cubic PbTiO3 (Pm-3m) by PBEsol+U+SOC → theoretical VBM–CBM gap 1.9 eV
B4P3Sb (P-43m), +2% biaxial strain in the (110) plane by PBE+D3(BJ) → theoretical VBM–CBM gap 0.8 eV
AsCaIMg (Pmm2), +2% biaxial strain in the (001) plane by mBJ → theoretical VBM–CBM gap 2.1 eV
Ge2HfO8Zr (C222), on the lattice of HfZrTi2O8 by r2SCAN → theoretical VBM–CBM gap 3.3 eV
CuGaW2O8 (P2), +1.5% biaxial strain in the (010) plane, other dimensions held by PBE → theoretical VBM–CBM gap 0.5 eV
Al2InSb3 (P3m1), +1.5% uniaxial strain along [1-100], other dimensions held by GW (G₀W₀@PBE) → theoretical VBM–CBM gap 0.8 eV
hexagonal lanthanum(III) oxide (P-3m1), -1% biaxial strain in the (0001) plane by GW (G₀W₀@PBE) (remark: doubtful: the step to a band edge, which was taken from another method's bands, may not hold here) → theoretical VBM–CBM gap 5.3 eV; vs experiment: unstrained La2O3 (P-3m1): band gap = 5.4 eV (single crystal, optical absorption edge)
RuTl2 (I41/amd) by PBEsol → theoretical VBM–CBM gap 0.0 eV
Hf3O8Sn (Amm2) by HSE06@PBE → theoretical VBM–CBM gap 4.4 eV
CdCu2O4Sn (P-3m1), +3.6% biaxial strain in the (0001) plane, other dimensions held by PBEsol → theoretical VBM–CBM gap 0.0 eV
MoS8WZr2 (P3m1), +1.5% uniaxial strain along [1-100], other dimensions held by GFN1-xTB (tight binding) (remark: doubtful: it relaxed to a cell whose proportions differ from the given one's by over 8%) → theoretical VBM–CBM gap 0.0 eV
Co2OS (R-3m), no spin by r2SCAN → theoretical VBM–CBM gap 0.0 eV
CdMgO3Zn (Imm2) by PBE0@PBE → theoretical VBM–CBM gap 2.9 eV
ordered Ge0.5Si0.5C (P3m1), +2% biaxial strain in the (0001) plane by GW (G₀W₀@PBEsol) → theoretical VBM–CBM gap 2.5 eV
ordered Hf0.2Ti0.8Se2 (P-3m1) by WC → theoretical VBM–CBM gap 0.0 eV
BeLa2Sb2Te (P-6m2) by r2SCAN+SOC → theoretical VBM–CBM gap 0.8 eV